Computed values

Calculations on FeCo in No. 221 (at the lattice parameters of FePd) with SCAN (remark: doubtful) yield a mean density of states in a window of roughly ±0.2 eV centred on EF of 0.252 states/eV per atom and a spin polarization near the Fermi level of 17.80 %.

With SevenNet-0+D3(BJ) (machine-learned potential), we obtain for LuInGa2O6 in No. 164 a volume of 11.8 A^3/atom.

Calculations on W2Mg3 in No. 69 with RPBE yield a mean density of states in a window of roughly ±0.2 eV centred on EF of 0.480 states/eV per atom.

With PBE, we obtain for Mn2Pd3Ag3 in No. 107 (uniaxial strain ε = +0.75% along [001]) a unit-cell parameter a of 3.986 Å, a cell parameter along the c axis of 16.22 Å, a ρ_calc of 9.700 g/cc, a mean nearest-neighbour (NN) spacing of 2.770 Å, a shortest Mn–X distance (X in the first shell) of 2.721 Å and a maximum distance from Mn to its first-shell neighbors of 2.992 Å.

Calculations on CdAl2O4 in No. 62 with PBE yield a CBM effective mass of 0.29 m₀.

With PET-OMat-S (machine-learned potential), we obtain for GaAl2P3 in No. 44 a lowest zone-center optical phonon frequency (negative if imaginary) of 114.3 cm-1.

With PBE, we obtain for Sr2PbSnO6 in No. 123 a volume of 15.1 A^3/atom.

With r2SCAN, we obtain for rock-salt CsF in Fm-3m a compression modulus of 26 GPa. When it is measured, the bulk modulus is 25 GPa.

Calculations on HgBa2Ca2Mn3O8 in P4/mmm with PBEsol yield a ΔHf of -2.19 eV/atom.

With LDA, we obtain for YAl4GaN6 in No. 156 a volume of 11.5 A^3/atom.

Calculations on Ir2Cu3Al3 in No. 187 with PW91 yield a mean density of states in a window of roughly ±0.2 eV centred on EF of 0.410 states/eV per atom.

With PBE, we obtain for vacancy-ordered double perovskite Cs2HfCl6 a calculated band gap Eg of 4.24 eV. In experiments on it, the optical gap is 5.6 eV (powder, photoluminescence excitation maximum of the intrinsic 375 nm emission).

With HSE06, we obtain for Sn3SiO8 in C2/m a calculated band gap Eg of 2.70 eV.

Calculations on wurtzite CuCl in P63mc (-0.5% biaxial strain in the (0001) plane) with PW91 yield a lowest zone-center optical phonon frequency (negative if imaginary) of 41.78 cm-1.

With SevenNet-l3i5 (machine-learned potential), we obtain for TiNbGa2 in No. 47 a volume of 16.1 A^3/atom.

With PBE, we obtain for Fe2Pt3Ni in No. 10 a net spin moment of 1.30 μB/atom.

Calculations on Rh in Fm-3m with GFN1-xTB (tight binding) yield a compression modulus of 193 GPa. In experiments on it, the bulk modulus is 270.5 GPa (fcc).

Calculations on TiCoCuAl in P4mm (-0.8% biaxial strain in the (001) plane) with vdW-DF-cx yield a mean density of states in a window of roughly ±0.2 eV centred on EF of 0.678 states/eV per atom and a mean Fermi speed of 3.068 10⁵ m/s.

With PET-OMat-S (machine-learned potential), we obtain for AgCuS in No. 63 (remark: without LO-TO splitting) a maximum zone-center phonon frequency (no LO-TO splitting) of 303 cm-1.

With PBE, we obtain for YAgOS in No. 119 a lowest zone-center optical phonon frequency (negative if imaginary) of -246.5 cm-1.

Calculations on CoNiSi2 in No. 31 (-1% (100) biaxial strain) with PET-OMat-S (machine-learned potential) yield a strain-induced change in total energy of 0.946 meV atom⁻¹ and a mean in-plane normal stress in the tension-positive convention of -0.994 GPa.

With PBEsol, we obtain for β-quartz GeO2 in No. 180 (remark: doubtful) a volume of 16.4 A^3/atom. Experimentally, GeO2 (P42/mnm) has a volume of 9.20 Å³/atom (diffraction).

With PBEsol+SOC, we obtain for Sb in No. 225 a mean density of states in a window of roughly ±0.2 eV centred on EF of 0.684 states/eV per atom and a mean Fermi speed of 13.65 10⁵ m/s.

Calculations on ScTaP2 in No. 164 (+3% (0001) biaxial strain) with PBEsol yield a volume of 17.6 A^3/atom.

Calculations on LuDyFe4 in F-43m (-1.2% biaxial strain in the (001) plane) with SCAN yield a net spin moment of 0.50 μB/atom.

With PBEsol, we obtain for LaCoO3 in Imma (-1.5% biaxial strain in the (010) plane) a volume of 10.8 A^3/atom. Experiment gives unstrained LaCoO3 (Pm-3m) a volume of 11.15 Å³/atom (diffraction).

With r2SCAN, we obtain for Rh3PtNi2Al6 in No. 99 a volume of 12.9 A^3/atom.

With PBE, we obtain for a two-dimensional (2D) nanosheet of VCrCl6 (uniaxially strained in-plane by +1%, normal to a shortest lattice vector) an E_vac − E_CBM of 5.72 eV.

Calculations on Co2Cu2InAl in No. 187 with PET-OMat-S (machine-learned potential) yield a volume of 13.5 A^3/atom.

Calculations on SnGe2SiO8 in No. 59 with MACE-MPA-0 (machine-learned potential) yield a ΔHf of -1.98 eV/atom.

Calculations on MnFeNi2 in No. 119 (+3.6% (001) biaxial strain) with r2SCAN (remark: not the ground state) yield a calculated band gap Eg of 0.00 eV.

With PBEsol, we obtain for InGaAl4N6 in No. 156 (+0.75% (0001) biaxial strain) a lattice strain Δd/d0 of the (0001) planes of -0.420 %.